Simulation summary

According to HISS, Au2Ga2S3Se in C2 (on the lattice of Ag2Ga2S3Se) has a calculated electronic band gap of 2.1 eV.

At the DFT (PBEsol) level, Ba3OS4Ti in R3m shows a calculated electronic band gap of 2.1 eV.

According to DFT (PBEsol), ScSi in Pnma has a calculated electronic band gap of 0.0 eV. In the lab, ScSi (Cmcm) shows a band gap of 0 eV (metallic, no gap).

At the HSE06 hybrid DFT level, Cd2Hg3Te8Zn3 in P3m1 shows a calculated electronic band gap of 0.8 eV.

According to DFT-LDA, CuFe2MnN in P4/mmm has a calculated electronic band gap of 0.0 eV.

At the HSE06+D3(BJ) level, AsPbTe2Zr2 in P-4m2 shows a calculated electronic band gap of 0.0 eV.

According to HSE06 hybrid DFT, Mg2Zn2S3Te in P3m1 has a calculated electronic band gap of 1.1 eV.

According to HSE06 hybrid DFT, MgO2Zn in P3m1 has a calculated electronic band gap of 3.3 eV. Experimentally, MgO2Zn (alloy, P63mc) has a band gap of 4.5 eV (film).

According to HSE03, GaLaNPt in P4/nmm has a calculated electronic band gap of 0.0 eV.

According to r2SCAN-L, Cu2STe in P-4m2 ((100) in-plane biaxial strain of +2.4%) has a calculated electronic band gap of 0.0 eV.

According to WC, Ti2Pd2LiAg in Amm2 has a calculated electronic band gap of 0.0 eV.

According to optB88-vdW, SSeSnSr in Pmm2 has a calculated electronic band gap of 0.5 eV.

At the HSE12s level, MoRu2Ni in P4/mmm shows a calculated electronic band gap of 0.0 eV.

According to SCAN+rVV10, Hf2PtSe8Sn in P2/m (uniaxial strain ∥ [100]: +2.4%) has a calculated electronic band gap of 0.0 eV.

According to mBEEF, MnSeTe in P3m1 has a calculated electronic band gap of 0.0 eV.

At the r2SCAN-L level, GeNb3C3Sn in Pmm2 shows a calculated electronic band gap of 0.0 eV.